Computed values

Task: estimate the r2SCAN+rVV10 result for Pb1 S2 Se2 W1 (P3m1).
Answer: density 7.465 g/cm³, mean distance to the nearest neighbour 2.608 Å, lattice constant a 3.593 Å, lattice constant c 12.20 Å and mean distance from the Pb site to its 6 nearest neighbours 2.634 Å

Task: estimate the DFT-r2SCAN result for Al2Nb2C3 (C2/m).
Answer: mean distance from the Al site to its 5 nearest neighbours 2.149 Å

Task: estimate the DFT-PBEsol result for ZrTa2Fe3 (P4/mmm) (-1.2% biaxial strain in the (001) plane).
Answer: energy relative to the unstrained cell 4.464 meV/atom and mean in-plane stress, positive in tension -3.978 GPa

Task: estimate the DFT-r2SCAN result for L12 Ni3Fe (Pm-3m).
Answer: density of states within about 0.2 eV of the Fermi level 0.589 states/eV per atom, mean Fermi velocity 3.892 10⁵ m/s, spin polarisation near the Fermi level -55.35 %, shear modulus (Hill average) 108.1 GPa, Young's modulus (Hill average) 277.1 GPa and elastic constant C11 301.6 GPa
In experiments on Ni3Fe (Pm-3m), the C11 is 250.8 GPa (rectangular parallelepiped resonance).